Simulation summary

CsCd4P2As (space group P4/mmm)
functional: DFT (r2SCAN)
remark: without LO-TO splitting
highest phonon wavenumber at q = 0 (without LO–TO splitting): 258 1/cm

Ba2Au (space group P-3m1), +4.5% shear strain between [11-20] and [0001]
functional: PET-OMat-S (machine-learned potential)
remark: without LO-TO splitting
highest phonon wavenumber at q = 0 (without LO–TO splitting): 104 1/cm

Al<sub>4</sub>N<sub>2</sub>PSb (space group #6)
functional: hybrid DFT (HSE06)
remark: without LO-TO splitting
highest phonon wavenumber at q = 0 (without LO–TO splitting): 664 1/cm

AgAl<sub>2</sub>BrO<sub>3</sub> (space group #8)
functional: hybrid DFT (HSE06)
remark: without LO-TO splitting
highest phonon wavenumber at q = 0 (without LO–TO splitting): 895 1/cm

BrFeNaO<sub>6</sub> (space group #149), using the NaFeO<sub>6</sub>I cell parameters
functional: hybrid DFT (HSE06)
remark: without LO-TO splitting
highest phonon wavenumber at q = 0 (without LO–TO splitting): 706 1/cm

AlMo<sub>2</sub>Rh (space group #123)
functional: PET-OMAD-S (machine-learned potential)
remark: without LO-TO splitting
highest phonon wavenumber at q = 0 (without LO–TO splitting): 324 1/cm

Ga<sub>3</sub>InP<sub>3</sub>Sb (space group #156)
functional: DFT (r2SCAN)
remark: without LO-TO splitting
highest phonon wavenumber at q = 0 (without LO–TO splitting): 367 1/cm

Al<sub>2</sub>Ga<sub>3</sub>N<sub>4</sub>P (space group #160), +1% (10-10) biaxial strain, out-of-plane dimension fixed
functional: DFT (PBEsol)
remark: without LO-TO splitting
highest phonon wavenumber at q = 0 (without LO–TO splitting): 697 1/cm

Mg3CdO4 (space group P-43m)
functional: WC
remark: without LO-TO splitting
highest phonon wavenumber at q = 0 (without LO–TO splitting): 519 1/cm

sphalerite-type cadmium selenide
functional: BLYP
remark: without LO-TO splitting
highest phonon wavenumber at q = 0 (without LO–TO splitting): 144 1/cm
experiment: zone-centre TO phonon 169 cm⁻¹ (zincblende, 300 K)

Ga<sub>3</sub>InS<sub>2</sub>Te<sub>2</sub> (space group #156), under 3 GPa
functional: rVV10
remark: without LO-TO splitting
highest phonon wavenumber at q = 0 (without LO–TO splitting): 295 1/cm

Si7C (space group P-4m2), -2.4% biaxial strain in the (110) plane
functional: DFT (r2SCAN)
remark: without LO-TO splitting
highest phonon wavenumber at q = 0 (without LO–TO splitting): 598 1/cm

CdPSbSn (space group #24)
functional: PET-OMAD-S (machine-learned potential)
remark: without LO-TO splitting
highest phonon wavenumber at q = 0 (without LO–TO splitting): 304 1/cm

Co<sub>3</sub>Mo<sub>2</sub>Pt (space group #187)
functional: EAM (force field)
remark: without LO-TO splitting
highest phonon wavenumber at q = 0 (without LO–TO splitting): 268 1/cm

S<sub>2</sub>SnSr (space group #11)
functional: DFT (r2SCAN)
remark: without LO-TO splitting
highest phonon wavenumber at q = 0 (without LO–TO splitting): 252 1/cm

Rb2AuCl (space group Cmcm)
functional: PET-MAD-S 1.6 (machine-learned potential)
remark: without LO-TO splitting
highest phonon wavenumber at q = 0 (without LO–TO splitting): 153 1/cm

Ga<sub>4</sub>NP<sub>2</sub>Sb (space group #156)
functional: HISS
remark: without LO-TO splitting
highest phonon wavenumber at q = 0 (without LO–TO splitting): 644 1/cm

Al<sub>3</sub>CuSi<sub>2</sub>Y<sub>3</sub> (space group #189)
functional: PET-OMAD-S (machine-learned potential)
remark: without LO-TO splitting
highest phonon wavenumber at q = 0 (without LO–TO splitting): 310 1/cm

ScVB4 (space group P6/mmm)
functional: PET-MAD-S 1.6 (machine-learned potential)
remark: without LO-TO splitting
highest phonon wavenumber at q = 0 (without LO–TO splitting): 755 1/cm

FLaPbS<sub>2</sub> (space group #129), using the BaLaS<sub>2</sub>F cell parameters
functional: DFT (PBEsol)
remark: without LO-TO splitting
highest phonon wavenumber at q = 0 (without LO–TO splitting): 340 1/cm

Cd3AsBr2Cl (space group Pm, No. 6), keeping the Cd3SbBr2Cl lattice
functional: DFT (r2SCAN)
remark: without LO-TO splitting
highest phonon wavenumber at q = 0 (without LO–TO splitting): 233 1/cm

CsRbLiInH6 (space group P3m1), -1.6% biaxial strain in the (0001) plane
functional: DFT (PBEsol)
remark: without LO-TO splitting
highest phonon wavenumber at q = 0 (without LO–TO splitting): 1338 1/cm

Cd<sub>4</sub>HgSe<sub>4</sub>Te (space group #44), using the HgZn<sub>4</sub>Se<sub>4</sub>Te cell parameters
functional: PET-OMAD-S (machine-learned potential)
remark: without LO-TO splitting
highest phonon wavenumber at q = 0 (without LO–TO splitting): 251 1/cm

Be<sub>4</sub>CdHgS<sub>6</sub> (space group #156)
functional: DFT (r2SCAN)
remark: without LO-TO splitting
highest phonon wavenumber at q = 0 (without LO–TO splitting): 651 1/cm

rock-salt InN (space group Fm-3m), -2.4% biaxial strain in the (110) plane, other dimensions held
functional: SOGGA
remark: without LO-TO splitting
highest phonon wavenumber at q = 0 (without LO–TO splitting): 367 1/cm
experiment: InN (F-43m): highest zone-centre phonon 457 cm⁻¹ (film, Raman scattering)

AlIn<sub>2</sub>N<sub>4</sub>Sc (space group #25)
functional: DFT (PBEsol)
remark: without LO-TO splitting
highest phonon wavenumber at q = 0 (without LO–TO splitting): 631 1/cm

SSe<sub>4</sub>Sn<sub>2</sub>Zn<sub>3</sub> (space group #160)
functional: DFT (PBEsol)
remark: doubtful: differences from other cells or methods may come from unequal k-meshes, smearings or other settings; without LO-TO splitting
highest phonon wavenumber at q = 0 (without LO–TO splitting): 214 1/cm

Mg3Hf4Zr2 (space group P-1), at 4 GPa
functional: PET-MAD-S 1.6 (machine-learned potential)
remark: without LO-TO splitting
highest phonon wavenumber at q = 0 (without LO–TO splitting): 253 1/cm

Al<sub>2</sub>AsInP<sub>2</sub> (space group #119), uniaxially strained by -1.2% along [110]
functional: DFT (PBEsol)
remark: without LO-TO splitting
highest phonon wavenumber at q = 0 (without LO–TO splitting): 421 1/cm

Cd2Mn3SSe4 (space group R3m)
functional: MACE-MPA-0 (machine-learned potential)
remark: not the ground state; without LO-TO splitting
highest phonon wavenumber at q = 0 (without LO–TO splitting): 274 1/cm

potassium peroxide (KO) (space group #187)
functional: DFT (r2SCAN)
remark: without LO-TO splitting
highest phonon wavenumber at q = 0 (without LO–TO splitting): 779 1/cm
experiment: KO (Cmce): highest zone-centre phonon 762 cm⁻¹ (powder, Raman)

Cd4SSeTe2 (space group No. 111)
functional: DFT (PBEsol)
remark: without LO-TO splitting
highest phonon wavenumber at q = 0 (without LO–TO splitting): 242 1/cm